{"formula": "Zr9Fe6CoIn14", "sg": "Fm-3m", "xc": "DFT-PBE", "a-axis lattice constant [Å]": 13.36}
{"formula": "orthorhombic barium titanium oxide", "sg": "Amm2, no. 38", "case": "+0.75% biaxial strain in the (010) plane", "xc": "DFT-PBEsol", "CBM effective mass [m_0]": 0.71, "expt.": "unstrained BaTiO3 (P4mm): electron mass 6.5 m_e"}
{"formula": "monoclinic Sb3AgSn", "sg": "Cm, no. 8", "xc": "DFT-PBE", "E_form [eV/atom]": 0.20}
{"formula": "Ge3Sn", "sg": "P21/m", "xc": "optB88-vdW", "calculated band-gap energy [eV]": 0.00}
{"formula": "orthorhombic PdFePtNi", "sg": "Pmmm, no. 47", "xc": "SevenNet-l3i5 (machine-learned potential)", "remark": "without LO-TO splitting", "ω_max(Γ) [1/cm]": 206}
{"formula": "trigonal NbW2TiSe8", "sg": "P3m1, no. 156", "xc": "PBE+D3(BJ)", "mass density [g/cc]": 7.708, "mean nearest-neighbour distance [Å]": 2.553, "a-axis lattice constant [Å]": 3.352, "cell length c [Å]": 25.25, "mean distance between the titanium site and the 6 closest atoms [Å]": 2.536}
{"formula": "Zr6NiZn", "sg": "Pm-3", "xc": "DFT-PBEsol", "a-axis lattice constant [Å]": 5.366, "mass density [g/cc]": 7.217, "mean nearest-neighbour distance [Å]": 2.732}
{"formula": "orthorhombic Ru3Cu2NiAl6", "sg": "Cmmm, no. 65", "xc": "DFT-r2SCAN", "atomic volume [A^3/atom]": 12.9}
{"formula": "orthorhombic InGa2As3", "sg": "Imm2, no. 44", "xc": "GFN1-xTB (tight binding)", "atomic volume [A^3/atom]": 24.4}
{"formula": "rhombohedral Pb4Sb2S5Te2", "sg": "R-3m, no. 166", "case": "-2.4% uniaxial strain along [1-100]", "xc": "rev-vdW-DF2", "remark": "doubtful: the gap is so narrow that the bands may be inverted", "CBM effective mass [m_0]": 0.09}
{"formula": "cubic FeIr3", "sg": "Pm-3m, no. 221", "xc": "DFT-PBEsol", "remark": "not the ground state", "net spin moment [μ_B/atom]": 0.65}
{"formula": "ZrTiGe2", "sg": "Amm2", "case": "-0.75% uniaxial strain along [100]", "xc": "DFT-PBE", "a-axis lattice constant [Å]": 7.495, "unit-cell parameter b [Å]": 3.873, "cell length c [Å]": 4.908, "mass density [g/cc]": 6.630, "mean nearest-neighbour distance [Å]": 2.665, "shortest Ge nearest-neighbour distance [Å]": 2.630}
{"formula": "MnN", "sg": "I-4m2", "case": "-0.75% biaxial strain in the (001) plane", "xc": "DFT-PBE", "DOS near EF (about ±0.4 eV) [states/eV per atom]": 0.881, "highest spin moment of any atom [Bohr magnetons]": 1.530, "energy relative to the unstrained structure [meV/atom]": 0.564, "average in-plane stress (σxx + σyy)/2 (tensile > 0) [GPa]": -1.046, "expt.": "unstrained MnN (θ, tetragonally distorted rocksalt, I4/mmm): ordered moment 3.3 μB (for Mn, 298 K, neutron powder diffraction)"}
{"formula": "tetragonal TaMoC2", "sg": "P4/mmm, no. 123", "xc": "DFT-PBEsol", "DOS near EF (about ±0.2 eV) [states/eV per atom]": 0.450, "mean Fermi velocity ⟨vF⟩ [10⁵ m/s]": 7.015}
{"formula": "WC-type niobium mononitride", "sg": "P-6m2, no. 187", "case": "+2.25% biaxial strain in the (0001) plane", "xc": "DFT (LDA)", "lowest optical-branch frequency at the BZ center (negative for an imaginary mode) [1/cm]": 512.6}
{"formula": "tetragonal PdAu", "sg": "P4/nmm, no. 129", "xc": "DFT-r2SCAN", "remark": "doubtful: the average over energy may be far from the value at the Fermi level itself, and can even change the other way", "DOS near EF (about ±0.4 eV) [states/eV per atom]": 0.704}
{"formula": "rhombohedral Cs4PtPd", "sg": "R-3m, no. 166", "xc": "DFT-PBEsol", "remark": "doubtful", "harmonic mean of the directional hole effective masses [m_0]": 3.282}
{"formula": "cubic K3PCl6", "sg": "Fm-3m, no. 225", "xc": "DFT-PBEsol", "atomic volume [A^3/atom]": 29.4}
{"formula": "rhombohedral ordered Hg0.5Mg0.5O", "sg": "R3m, no. 160", "xc": "DFT-PBEsol", "remark": "without LO-TO splitting", "ω_max(Γ) [1/cm]": 569}
{"formula": "tetragonal Pb2SnTiO6", "sg": "P4mm, no. 99", "case": "-1% biaxial strain in the (001) plane", "xc": "DFT-PBEsol", "energy relative to the unstrained structure [meV/atom]": 1.856, "average in-plane stress (σxx + σyy)/2 (tensile > 0) [GPa]": -2.203}
{"formula": "quartz (silicon dioxide)", "sg": "P3121, no. 152", "case": "+1.5% biaxial strain in the (0001) plane, other dimensions held", "xc": "DFT-r2SCAN", "remark": "doubtful", "harmonic mean of the directional hole effective masses [m_0]": 3.617}
{"formula": "cubic MgGdCo4", "sg": "F-43m, no. 216", "xc": "DFT-PBEsol", "remark": "not the ground state", "electron spin polarization in an energy window around EF [%]": -67.96, "highest spin moment of any atom [Bohr magnetons]": 6.670}
{"formula": "Mo3Fe3Ga2C2", "sg": "P-4m2", "xc": "DFT-r2SCAN", "calculated band-gap energy [eV]": 0.00}
{"formula": "trigonal ordered MoSe1.5Te0.5", "sg": "P3m1, no. 156", "case": "+0.75% biaxial strain in the (0001) plane", "xc": "DFT (LDA)", "calculated band-gap energy [eV]": 0.48, "expt.": "MoSe1.5Te0.5 (alloy, P63/mmc): optical gap 1.42 eV (1 layer, photoluminescence peak)"}
{"formula": "Ag2PbGeTe4", "sg": "Ama2", "case": "-1.6% biaxial strain in the (001) plane", "xc": "TPSS", "harmonic mean of the directional hole effective masses [m_0]": 0.194, "energy relative to the unstrained structure [meV/atom]": 1.972, "average in-plane stress (σxx + σyy)/2 (tensile > 0) [GPa]": -0.613}
{"formula": "Zr3TiSe4Te4", "case": "freestanding sheet", "xc": "DFT-HSE06", "vacuum work function [eV]": 4.90}
{"formula": "hexagonal Pd4GeTi", "sg": "P-6m2, no. 187", "xc": "DFT-PBEsol", "E_form [eV/atom]": -0.48}
{"formula": "Ga2Al2GeO8", "sg": "C2/m", "xc": "DFT-PBEsol", "shortest Ga nearest-neighbour distance [Å]": 1.818, "d_max from Ga to its first coordination shell [Å]": 1.878}
{"formula": "w-boron nitride", "xc": "DFT-PBE", "CBM effective mass [m_0]": 0.42}
{"formula": "tetragonal ScMn2AlC", "sg": "P4/mmm, no. 123", "case": "no spin", "xc": "DFT-PBEsol", "a-axis lattice constant [Å]": 3.811, "cell length c [Å]": 4.269, "mass density [g/cc]": 5.190, "mean nearest-neighbour distance [Å]": 2.109}
{"formula": "rhombohedral CoCu4", "sg": "R-3m, no. 166", "xc": "DFT (LDA)", "DOS near EF (about ±0.2 eV) [states/eV per atom]": 0.629, "electron spin polarization in an energy window around EF [%]": -45.21, "highest spin moment of any atom [Bohr magnetons]": 1.467}
{"formula": "monoclinic Ta3VO10", "sg": "Pm, no. 6", "case": "-1% biaxial strain in the (001) plane", "xc": "GLLB-SC", "CBM effective mass [m_0]": 2.97}